compound  symmetry  case  experiment  functional  mean atomic volume [Å³/atom]
Al$_3$As$_4$In$_2$P  Imm2, no. 44  (001) plane strained biaxially by +3%  -  PBEsol  25
NbNi$_7$  P$\bar{6}$m2, no. 187  -  -  HSE06  11
La2Au3Al4Ge  P-4m2  -2% uniaxial strain along [100]  -  r2SCAN+SOC  20
KSbF6  Fm-3m  -  -  LDA  22
antiperovskite Ba$_3$OSn  Pm$\bar{3}$m, no. 221  (001) plane strained biaxially by -1.5%  unstrained Ba3OSn (Pm-3m): volume 32.34 Å³/atom (diffraction)  r2SCAN+SOC  32
ilmenite NiTiO3  R-3  +2% uniaxial strain along [0001]  unstrained NiTiO3 (R-3): volume 10.08 Å³/atom (diffraction)  PBEsol  10
Cd$_3$MnS$_3$Se  Amm2, no. 38  (001) plane strained biaxially by +1%  -  MACE-MPA-0 (machine-learned potential)  26
S$_4$SiSr$_2$  Ama2, no. 40  -  -  SevenNet-0 (machine-learned potential)  26